Simulation summary

When η2-CuAl (-2.4% biaxial strain in the (001) plane) is calculated with DFT-LDA, the density of states within about 0.2 eV of the Fermi level is 0.197 states/eV per atom, the energy relative to the unstrained cell is 13.10 meV/atom and the mean in-plane stress, positive in tension is -6.536 GPa.
We ran r2SCAN meta-GGA on CoSi (Pmmn) and found that its net moment is 0.31 μB per atom.
When Fe2Co3Pt3 (P-4m2) (-0.8% biaxial strain in the (001) plane) is calculated with GGA-PBE, the net moment is 1.54 μB per atom.
When VZrHfN3 (P3m1, no. 156) is calculated with GGA-PBEsol (remark: doubtful), the density of states within about 0.4 eV of the Fermi level is 0.531 states/eV per atom.
As measured, unstrained AlAs (F-43m) has a Poisson's ratio of 0.27 and a longitudinal speed of sound of 5.7 km/s (approximate, derived from GaAs/AlAs superlattice line frequencies with elastic model, along growth axis, Raman folded acoustic phonons). As measured, unstrained AlAs (sphalerite, F-43m) has a Debye temperature of 400 K. We ran GFN1-xTB (tight binding) on WZ AlAs (on the lattice of GaAs) and found that its elastic constant C44 is 20.77 GPa, its Poisson's ratio (Hill average) is 0.193, its longitudinal speed of sound in a polycrystal is 4.366 km/s, its transverse speed of sound in a polycrystal is 2.694 km/s and its elastic Debye temperature is 306.4 K.
When AgMo (Cmmm, no. 65) (+2% uniaxial strain along [001]) is calculated with LAK, the volume is 17.5 Å³ per atom.
We ran PET-OMAD-S (machine-learned potential) on CaSrPI (Pmm2, no. 25) and found that its energy of formation is -1.15 eV per atom.
When SnAlMo2Ti4 (R-3m, no. 166) is calculated with SevenNet-l3i5 (machine-learned potential), the elastic constant C44 is 17.02 GPa.
We ran GGA-PBEsol on Co3Pd3FeMn (P2/m, no. 10) (+4.5% biaxial strain in the (010) plane, other dimensions held) (remark: doubtful) and found that its energy relative to the unstrained cell is 56.37 meV/atom.
We ran GGA-PBEsol on ordered Mg0.75Zn0.25S (Pm-3m, no. 221) (-2.25% biaxial strain in the (001) plane) (remark: doubtful) and found that its lowest optical phonon at the zone centre (negative if imaginary) is -47.53 cm⁻¹.
We ran PET-OMat-S (machine-learned potential) on InBAsSb (R3m, no. 160) (remark: doubtful: it includes the strain energy of another functional's geometry) and found that its energy of formation is 0.17 eV per atom.
When NbScGe2 (Pmn21, no. 31) (+1.5% biaxial strain in the (100) plane) is calculated with MACE-MPA-0 (machine-learned potential), the volume is 18.0 Å³ per atom.
When NiPt2IrSi4 (Pm, no. 6) is calculated with PET-OMat-S (machine-learned potential) (remark: without LO-TO splitting), the top optical phonon is 446 cm⁻¹.
When Sr2GaTaO6 (I4/m) (+1% biaxial strain in the (001) plane, other dimensions held) is calculated with mBJ, the mean electron mass is 1.72 electron masses.
We ran GGA-PBEsol on Mg3S2Se (P-6m2) and found that its mean electron mass is 0.48 electron masses.
We ran PET-OMat-S (machine-learned potential) on Hf3TiW8 (R3m) (+0.8% uniaxial strain along [0001]) and found that its energy relative to the unstrained cell is 0.928 meV/atom and its uniaxial stress, positive in tension is 2.048 GPa.
We ran HSE06@PBE on double perovskite AlSr2SbO6 (at 10 GPa) and found that its calculated band gap is 4.30 eV.
We ran PET-OMAD-S (machine-learned potential) on Cd2SnS3 (I4/mmm, no. 139) and found that its volume is 20.9 Å³ per atom.
We ran PBE+D3(BJ) on ordered W0.5Mo0.5S2 (Pm, no. 6) (+1% biaxial strain in the (001) plane, other dimensions held) and found that its hole mass (harmonic mean over directions) is 0.643 m_e, its energy relative to the unstrained cell is 2.920 meV/atom and its mean in-plane stress, positive in tension is 2.874 GPa.
When CuRb2SbCl6 (P-3m1, no. 164) is calculated with GGA-PBEsol, the volume is 27.1 Å³ per atom.
We ran PBE+D3(BJ) on AlYO3 (P3m1, no. 156) and found that its mean electron mass is 0.39 electron masses.
We ran PET-OMat-S (machine-learned potential) on CuPt-ordered GaAs0.5Sb0.5 (+2.4% biaxial strain in the (11-20) plane, other dimensions held) and found that its energy relative to the unstrained cell is 11.40 meV/atom and its mean in-plane stress, positive in tension is 2.638 GPa.
We ran GGA-PBE on Co2Pd2SiGe (Pm) (on the lattice of Co2Ni2SiGe) and found that its density of states within about 0.4 eV of the Fermi level is 0.624 states/eV per atom.
When ZrRh (Pm-3m) is calculated with GGA-PBEsol, the density of states within about 0.2 eV of the Fermi level is 0.909 states/eV per atom and the mean Fermi velocity is 5.576 10⁵ m/s.
When LiAsF6 (R-3, no. 148) (-1.6% biaxial strain in the (0001) plane) is calculated with r2SCAN meta-GGA, the calculated smallest direct gap is 6.589 eV.
We ran GGA-PBEsol on SnTiPb2O6 (I4mm, no. 107) (+0.8% biaxial strain in the (001) plane) and found that its mean electron mass is 0.32 electron masses.
As measured, Cr2CuO4 (Fddd) has an ordered moment of 2.61 μB (for Cr, 2 K, neutron powder diffraction). We ran GGA-PBEsol on cubic spinel Cr2CuO4 and found that its largest spin moment on one atom is 2.570 μB.
Measurements on AlRu (Pm-3m) find a volume of 13.39 Å³/atom (diffraction). We ran r2SCAN meta-GGA on B2 AlRu and found that its volume is 13.3 Å³ per atom.
We ran rev-vdW-DF2 on CuAu-ordered In0.5Ga0.5P (P-4m2, no. 115) and found that its volume is 23.5 Å³ per atom.
When Ag6AsPO8 (P23) (at 4 GPa) is calculated with PBE+D3 (remark: doubtful), the density of states within about 0.4 eV of the Fermi level is 0.070 states/eV per atom.
We ran PBE+U on FeCrMnO4 (Imma, no. 74) and found that its energy of formation is -2.08 eV per atom.
We ran Stillinger-Weber (force field) on Cd3S2Te (P3m1, no. 156) and found that its volume is 27.6 Å³ per atom.